HSE06+D3 run on tetradymite-type Bi₂Te₂Se, uniaxially strained by -1.5% along [1-100] finished: calculated band gap Eg = 0.7 eV [lab value: unstrained Bi2Te2Se (kawazulite, rhombohedral tetradymite-type, R-3m): band gap = 0.3 eV (single crystal, 295 K, infrared reflectance with Kramers-Kronig analysis)]
HSE06 run on AlBaSiF (space group P4/nmm, no. 129) finished: calculated band gap Eg = 0.0 eV
LDA run on YCo2Ge2 (space group I4/mmm) finished: calculated band gap Eg = 0.0 eV
HSE06 run on LuGaO₃ (lutetium gallium oxide) (space group Pm-3m, no. 221) finished: calculated band gap Eg = 4.6 eV
HSE06+D3 run on C₃S₂ (space group Cmce, no. 64) finished: calculated band gap Eg = 2.9 eV
HSE06 run on HfZrTi₂O₈ (hafnium zirconium titanium oxide) (space group Cm, no. 8), ε_biax = -2.4% in the (001) plane finished: calculated band gap Eg = 4.3 eV
r2SCAN run on NbGeC₂ (space group P3m1, no. 156), lattice fixed to that of NbSiC₂ finished: calculated band gap Eg = 0.0 eV
PBEsol run on SrCaCu4O6 (space group P21/m) finished: calculated band gap Eg = 0.2 eV
HSE06 run on Tl2TaSCl5 (space group I4mm) finished: calculated band gap Eg = 3.2 eV
HSE06 run on Li₇Mn₅O₁₂ (lithium manganese oxide) (space group P2/m, no. 10), ε_biax = -1% in the (100) plane finished: calculated band gap Eg = 0.0 eV
PBEsol+DMFT run on CrPt₃As₂ (chromium platinum arsenide) (space group Ibam, no. 72) (remark: not the ground state) finished: calculated band gap Eg = 0.0 eV
HSE06 run on Mg2SiGeP2As2 (space group C2), C2 order with 67% unlike pairs finished: calculated band gap Eg = 2.0 eV